Simulation summary

formula & space group & expt. & theory & shear modulus G [GPa] & tensile modulus [GPa] \\
\hline
Ge$_2$Si$_3$As & R-3m & - & r²SCAN+D4 & 39 & 94 \\
CuBe$_3$AlO$_5$ & R3m & - & DFT (r2SCAN) & 122 & 306 \\
Ti$_2$MoC$_2$N & P6$_3$/mmc & - & DFT (r2SCAN) & 187 & 466 \\
CoNi$_4$Be$_8$ & C2/m & - & DFT (r2SCAN) & 129 & 312 \\
antifluorite magnesium stannide & - & shear modulus = 34.2 GPa (single crystal, isotropic average of measured single-crystal elastic constants) & DFT (r2SCAN) & 36 & 87 \\
beta-thorium disilicide & - & - & DFT (r2SCAN) & 51 & 133 \\
InWO4 & Pnma & - & DFT (r2SCAN) & 13 & 31 \\
ordered Hf$_{0.375}$Zr$_{0.5}$Ti$_{0.125}$O$_2$ & I-4m2 & - & DFT (r2SCAN) & 55 & 154 \\
Pt$_2$Au & P6$_3$/mmc & - & DFT (r2SCAN) & 51 & 142 \\
Sc$_2$MgAl$_5$ & P4/mmm & - & r²SCAN+rVV10 & 74 & 172 \\
MoO$_2$F & P3$_1$21 & - & r²SCAN+rVV10 & 80 & 209 \\
Co$_2$(TeO$_3$)Cl$_2$ & P2$_1$/m & - & r²SCAN+U+rVV10 & 24 & 63 \\